DFT results

According to PBE, PbCd3Se2Te2 (Pm) (-2.4% biaxial strain in the (010) plane, other dimensions held) has a theoretical direct band gap of 1.010 eV.
At the HSE06 level, Bi₂LuO₄Cl (P4/mmm, No. 123) shows a theoretical direct band gap of 2.674 eV.
At the PBE0@PBE level, α-quartz SiO2 (P3221) shows a theoretical direct band gap of 8.603 eV. Experiment gives SiO2 (P42/mnm) an optical gap of 8.75 eV (single crystal, 290 K, optical absorption threshold).
According to GLLB-SC, an ultrathin sheet of bismuth selenide Bi₂Se₃ has a theoretical direct band gap of 2.117 eV.
At the HSE06 level, HgZn₅Se₂Te₄ (P3m1, No. 156) (in the unit cell of Cd₅HgSe₂Te₄) shows a theoretical direct band gap of 0.239 eV.
According to PBEsol, tetragonal NbNaO₃ (P4/mbm, No. 127) (+1% (100) biaxial strain, out-of-plane dimension fixed) has a theoretical direct band gap of 1.888 eV. Experiment gives unstrained NbNaO3 (Pbcm) a smallest direct gap of 4.45 eV (295 K, spectroscopic ellipsometry).
According to HSE06@PBE, the yttrium lutetium aluminum oxide YLuAl₂O₆ (P3̄m1, No. 164) (P = 5 GPa) has a theoretical direct band gap of 6.177 eV.
At the PBE0@PBE level, the cadmium tin magnesium selenide Cd₂SnMgSe₄ (Pmm2, No. 25) shows a theoretical direct band gap of 2.728 eV.
At the HSE06@PBE level, the lutetium tantalum oxide LuTaO₄ (P2/c, No. 13) (+1.5% axial strain in the [100] direction) shows a theoretical direct band gap of 6.376 eV.
At the HSE03 level, BN (P6₃/mmc, No. 194) ((0001) biaxial strain, ε = +2.4%) shows a theoretical direct band gap of 4.487 eV. Experiment gives BN (hexagonal (layered), P63/mmc) a smallest direct gap of 6.42 eV (film, 300 K, photocurrent excitation spectroscopy).
At the PBEsol level, HfZrGe2O8 (P422) (-1.2% biaxial strain in the (001) plane) shows a theoretical direct band gap of 3.755 eV.
At the PBE level, ordered Ge₀.₇₅Si₀.₂₅O₂ (C2/m, No. 12) (+1% axial strain in the [001] direction) shows a theoretical direct band gap of 1.869 eV.
At the HSE03 level, an ultrathin sheet of MoSSe shows a theoretical direct band gap of 1.952 eV.
According to HSE06@PBE, ordered Sn₀.₂₅Si₀.₇₅O₂ (Cmmm, No. 65) has a theoretical direct band gap of 5.040 eV.
According to GW (G₀W₀@PBE), Ga2Al2PAs3 (P-4m2) (-1% biaxial strain in the (001) plane) has a theoretical direct band gap of 1.881 eV.
At the LDA level, ordered Cs₀.₅K₀.₅Cl (Cmcm, No. 63) shows a theoretical direct band gap of 4.184 eV.